{"formula": "double perovskite AlNbO6Sr2(110) surface", "xc": "band alignment in G0W0 (on r²SCAN's bands)", "ionisation energy by G0W0 [eV]": 7.99, "electron affinity by G0W0 [eV]": 2.87}
{"formula": "Ir2O7Tl2 pyrochlore(111) surface", "xc": "DFT (r2SCAN)", "surface energy [J/m²]": 1.2}
{"formula": "KRhCd3", "sg": "Imma", "case": "(101) surface", "xc": "DFT (r2SCAN)", "surface energy [J/m²]": 0.6}
{"formula": "CaFe2O6", "sg": "P-31m", "xc": "DFT (r2SCAN)", "density [g/cm³]": 4.04, "energy above competing phases [meV/atom]": -37, "cohesive energy [eV/atom]": 4.94}
{"formula": "AgO2Sc", "sg": "#166", "xc": "DFT (r2SCAN)", "formation energy [eV per atom]": -2.4}
{"formula": "Al2O6W", "sg": "#162", "xc": "DFT (r2SCAN)", "net magnetic moment [μB per atom]": 0.0}
{"formula": "AlPtZr", "sg": "#189", "xc": "DFT (r2SCAN)", "bulk modulus [GPa]": 166}
{"formula": "CaGd2O4", "sg": "#62", "xc": "hybrid DFT (HSE06)", "theoretical least direct gap [eV]": 5.00}
{"formula": "Co3Mn4(02-21) surface", "sg": "#148", "xc": "DFT (r2SCAN)", "surface energy [J/m²]": 2.5}
{"formula": "CsF3MoO2", "sg": "#74", "xc": "r²SCAN+rVV10", "shear modulus [GPa]": 11, "Young's modulus [GPa]": 29}
{"formula": "orthorhombic GeMgN2", "xc": "hybrid DFT (HSE06)", "theoretical least direct gap [eV]": 4.15, "theoretical band gap with spin-orbit coupling [eV]": 4.15, "expt.": "GeMgN2 (Pna21): band gap = 4.28 eV (film, optical transmittance)"}
{"formula": "AlBiO6Te", "sg": "#149", "xc": "r²SCAN+rVV10", "shear modulus [GPa]": 78, "Young's modulus [GPa]": 201}
{"formula": "Pd7Se2", "sg": "#14", "xc": "r²SCAN+rVV10", "bulk modulus [GPa]": 155}
{"formula": "B2CeRu3(30-31) surface", "sg": "#191", "xc": "DFT (r2SCAN)", "work function [eV]": 3.8}
{"formula": "Be3Ga2Nb3(001) surface", "sg": "#63", "xc": "DFT (r2SCAN)", "work function [eV]": 4.8}
{"formula": "Ge2Ir2Sr", "sg": "#139", "xc": "DFT-PBEsol", "bulk modulus [GPa]": 113}